{"compound": "LiAuF4", "space_group": "No. 12", "measured": "LiAuF4 (C2/c): volume 12.22 Å³/atom (diffraction)", "method": "SevenNet-l3i5 (machine-learned potential)", "mean atomic volume [Å^3/atom]": 13.7}